Simulation summary

[r2SCAN+DMFT at 600 K with no U on the anions and a fixed double counting] Heusler MnNi2Sb: daylight transmittance of a metal's 10 nm film by DMFT = 32 %, paramagnet's gap in DMFT's optics = 0.0 eV, weight of the conductivity under 0.5 eV by DMFT, as a share of the bands' = 86 %, absorption coefficient at 5000 nm by DMFT = 28.4 per μm, reflectance at 5000 nm by DMFT = 85 %, solar absorptance of a flat surface by DMFT = 44.6 %
[r2SCAN meta-GGA] Nd4As3Te (Cmmm, #65): phonon-limited resistivity at 300 K = 23.8 μΩ cm
[r2SCAN meta-GGA] WCdN2 (P6_3/mmc, #194): free path beyond which half of the heat is carried at 300 K by the Boltzmann equation in r2SCAN = 109.0 nm, share of the heat-carrying phonons' scattering that is by four-phonon collisions at 300 K by the Boltzmann equation in r2SCAN = 9.1 %, share of the lattice thermal conductivity in r2SCAN at 300 K that is left in grains of 50 nm = 38.9 %
[r2SCAN meta-GGA] Pd2Nb (Immm, #71): volume = 15.6 Å³ per atom
[r2SCAN+U] CrTi2O5 (P-1): volume = 10.6 Å³ per atom; vs lab value: CrTi2O5 (C2/c): volume = 10.37 Å³/atom (diffraction)
[HSE06 hybrid DFT] LiSiS2 (P2/m, #10): theoretical least direct gap = 2.93 eV
[r2SCAN+rVV10] InZnAgSe3 (C222_1, #20), temperature: 300: lattice thermal conductivity along c at 300 K by the Boltzmann equation in r2SCAN = 1.01 W/(m K)
[r2SCAN with the gap of HSE06, with independent particles] V5Sn3Li4O16 (P1, #1): film's extinction coefficient k at 365 nm = 0.06, film's refractive index n at 365 nm = 2.02